Simulation summary

Sb2TeI [R-3m], start: HSE06 by G0W0@HSE06 (with r²SCAN's spin-orbit coupling added) -> smallest direct quasiparticle gap from G0W0 on top of HSE06, including SOC 0.39 eV, G0W0+SOC offset of the lowest direct gap above the band gap (HSE06 starting point) 0.00 eV
CuY [Cmcm] by DFT-r2SCAN -> cell volume per atom 21.5 Å^3/atom
YRbO2 [R-3m] by DFT-r2SCAN -> cell volume per atom 17.1 Å^3/atom
In2CoLa6 [P-62m] by DFT-r2SCAN -> mass density 6.73 g/cm³
grattarolaite (Fe3O7P) by DFT (HSE06) -> HSE06 generalized Kohn–Sham gap underlying the G₀W₀ calculation 3.81 eV
Ni4Cr [I4/m], compare: elements by DFT-PBEsol -> Eg (PBEsol) 0.00 eV
BaLaF5 [C2/c] by r²SCAN+rVV10 -> mass density 5.43 g/cm³, ΔE vs. competing phases 35 meV/atom, cohesive energy of the solid 5.95 eV/atom
Cs2MgH4 [I4/mmm] by DFT-r2SCAN (remark: the crystal is unstable) -> reaction energy for H2 evolution 0.95 eV per molecule
Sr3As4 [Fdd2] by r²SCAN+rVV10 -> cell volume per atom 28.3 Å^3/atom; vs lab value: volume = 28.30 Å³/atom (diffraction)
ZnNi5Fe4 [Pmmm] by DFT-r2SCAN -> cell volume per atom 11.3 Å^3/atom
CdAg4Ge2S7 [Cc], (11-1)-oriented surface by DFT-r2SCAN -> specific surface energy 0.29 J m-2
Sn3Ti5 [P63/mcm], (10-11)-oriented surface by DFT-r2SCAN (remark: perhaps lowered by a distortion) -> specific surface energy 1.67 J m-2
BeMg2N2 [I4/mmm] by DFT-r2SCAN -> heat of formation -0.93 eV/atom
RhMg2BaH8 [P42/mmc] by DFT-r2SCAN -> mass density 3.74 g/cm³, ΔE vs. competing phases 4 meV/atom, cohesive energy of the solid 2.92 eV/atom, density of states at the Fermi level 0.11 per eV per atom
K6SrBr8 [Fm-3m] by DFT-r2SCAN -> net magnetic moment μ 0.00 μB per atom
BaAs2P [C2/m], (100)-oriented surface by r²SCAN+rVV10 -> specific surface energy 0.64 J m-2